compound & symmetry & theory & calculated energy gap [eV] & measured \\
\hline
Ag$_8$CrSb$_7$S$_8$ & P1 & HSE06 hybrid DFT & 0.09 & - \\
BaCaTi2O6 & Pmm2 & HSE06 hybrid DFT & 3.55 & - \\
ordered Ga$_2$Ge$_{0.25}$Si$_{1.75}$O$_7$ & P1 & HSE06 hybrid DFT & 5.62 & - \\
Ca7SnN6 & Ibam & HSE06 hybrid DFT & 2.12 & - \\
potassium gallium telluride (KGaTe$_2$) & I$\bar{4}$2d & HSE06 hybrid DFT & 2.12 & - \\
lanthanum indium telluride (La$_3$InTe$_6$) & P2$_1$2$_1$2 & HSE06 hybrid DFT & 0.83 & - \\
HgAu$_2$GeTe$_2$Se$_2$ & C2 & HSE06 hybrid DFT & 1.56 & - \\
calcium hafnium oxide (Ca$_2$HfO$_4$) & Pbam & HSE06 hybrid DFT & 5.49 & - \\
lanthanum vanadium oxide (La$_3$VO$_6$) & Cmc2$_1$ & HSE06 hybrid DFT & 2.59 & - \\
1T-platinum disulfide & - & r²SCAN+rVV10 & 0.77 & band gap = 0.95 eV (layer-type structure) \\
Hf8NbTe7Se32 & C2/m & HSE06 hybrid DFT & 0.72 & - \\
AgFeS2 & I-42d & HSE06 hybrid DFT & 1.88 & AgFeS2 (I-42d): band gap = 0.88 eV (nanostructure, optical measurements on nanowire ensembles) \\
barium rhodium zirconium oxide (Ba$_{16}$RhZr$_7$O$_{32}$) & P4/mmm & r²SCAN0 & 2.96 & - \\
ferroelectric lithium tantalate & - & HSE06 hybrid DFT & 5.43 & band gap = 4.7 eV \\
indium vanadium oxide (In$_2$V$_2$O$_7$) & Fd$\bar{3}$m & HSE06 hybrid DFT & 1.94 & - \\
indium aluminum nitride (InAl$_2$N$_3$) & Cm & r²SCAN+rVV10 & 2.12 & - \\